Calculated properties

Formula, Symmetry, System, observed, Theory, Remark, Theoretical bandgap energy [eV]
wurtzite-derived cadmium germanium nitride, -, -, -, r²SCAN, -, 1.4
AgMgF3, No. 148, -, -, HSE, -, 4.0
zirconium titanate (ZrTiO4), No. 12, -, "ZrTiO4 (alloy, Pbcn): band gap 3.65 eV (diffuse reflectance at room temperature)", HSE, -, 4.8
MgSe2, No. 58, -, -, HSE, -, 2.0
CrWCl6, No. 146, -, -, r²SCAN+U, -, 1.8
CaPdF6, No. 148, -, -, HSE, -, 4.5
SmMgPt, No. 189, -, -, GGA-PBE, 4f levels left out, 0.0
GaCrSe3, No. 62, -, -, GGA-PBE, -, 1.1
Na3MgNbO5, No. 12, -, -, HSE, -, 5.1
Sr3V2O8, R-3m, -, "band gap 3.75 eV (powder, UV-vis diffuse reflectance)", PBE0, -, 6.2
CsTlF3, No. 225, -, -, HSE, -, 3.3
NiO2, Pnnm, no spin, -, r²SCAN+U, -, 0.0